Crystal	Space group	System	experimental value	Method	Remark	Average volume per atom [Å3/atom]
Zn4IrCu	I4/mmm	-	-	rev-vdW-DF2	-	16.6
rhombohedral ordered Hg₀.₂Zn₀.₈Te	R3m	uniaxial [11̄00] strain of -1.5%	-	r2SCAN+D4	-	29.3
L12 SnPd₃	-	-	volume = 15.71 Å³/atom (diffraction)	HSE06	-	16.0
triclinic PtK₄P₂S₈	P1̄	-	-	MACE-MPA-0+D3(BJ) (machine-learned potential)	-	25.4
fluorite-type purple plague	-	-	volume = 18.00 Å³/atom (diffraction)	HSE06	-	18.2
tetragonal RhRuBa₂Ge₂	P4̄m2	uniaxial [100] strain of -0.5%	-	PBEsol	-	25.5
CoSn	Cmcm	-	-	LDA	-	16.0
RbScTe2	R-3m	+1% uniaxial strain along [1-100]	-	LDA	-	31.6
alpha-Ga2O3	R-3c	-	Ga2O3 (C2/m): volume = 10.44 Å³/atom (273 K, diffraction)	r2SCAN+D3(BJ)-ATM	-	9.6
tetragonal ZnCuY₂As₂O₂	P4̄m2	(110) in-plane biaxial strain of +0.8%	-	LDA	-	16.0
tetragonal AlCu₂Ni₂	I4/mmm	(001) in-plane biaxial strain of -1%	-	r2SCAN+rVV10	-	11.2
tetragonal InZrHf	P4/nmm	(110) in-plane biaxial strain of -3.6%	-	HSE06	-	22.0
stannite SnCdCu₂Te₄	-	uniaxial [001] strain of +0.8%	-	MACE-MPA-0 (machine-learned potential)	-	31.3
Sr3Ca2Bi2O2	P-4m2	-	-	mBEEF	-	27.6
CsBr	R3m	-	-	PET-OMAD-S (machine-learned potential)	-	46.1
orthorhombic NiAlW₂	Pmm2	-	-	HISS	-	14.1
hexagonal AlZn₄Cu₂Si	P6̄m2	-	-	PBEsol	-	14.1
orthorhombic IrY₂Si	Amm2	-	-	PET-OMat-S (machine-learned potential)	-	22.1
CdZn3TeSSe2	Amm2	-	-	PBEsol	-	24.3
Sc2Hf2BiSb	I4mm	-	-	TM	-	22.8
Ca3Ga6BiSb2	C2/m	-	-	r²SCAN	-	23.6
MnIr	Pmma	-	MnIr (P4/mmm): volume = 13.53 Å³/atom (diffraction)	vdW-DF3-opt1	not the ground state; doubtful	12.3
rhombohedral IrV₃GeSi₃	R3	-	-	HISS	-	13.1
tetragonal In₃MgBa	I4̄m2	(001) in-plane biaxial strain of +0.5%	-	r2SCAN+D3(BJ)-ATM+SOC	-	29.2